| Crystal | Symmetry | Case | Functional | Remark | Work function [eV] | measured |
|---|---|---|---|---|---|---|
| CdPt₂Sr₂ | Immm, no. 71 | (100) slab, slab thickness = 9.1 Å | GGA-PBEsol | - | 3.03 | - |
| HfZrSe4 | R-3m | (11-20) surface, 7.4 Å film | r2SCAN meta-GGA | - | 4.86 | - |
| AlCuTi | P3m1, no. 156 | (112̄0) slab, slab thickness = 5.6 Å | GGA-PBE | - | 3.73 | - |
| Hf3Co2Ge3 | Cmcm | (001) surface, 6.6 Å film | GGA-PBE | - | 4.47 | - |
| B2 MnNi | - | (110) slab, slab thickness = 10.3 Å | r2SCAN meta-GGA | - | 4.55 | - |
| LaSe | - | (110) surface slab, ~8 Å thick, outermost La replaced by Pb | r2SCAN meta-GGA | - | 3.57 | - |
| Pb₂CGe | R3m, no. 160 | (112̄0) slab, slab thickness = 6.2 Å | GGA-PBEsol | doubtful: the cells may differ in a second way, such as a distortion that only some of them made, so their differences needn't come from the stated change | 3.51 | - |
| C | R-3m | sheet, 2 layers | rev-vdW-DF2 | doubtful | 4.44 | C (P63/mmc): work function = 4.8 eV (film, 7 layers, Kelvin probe force microscopy in ultra-high vacuum) |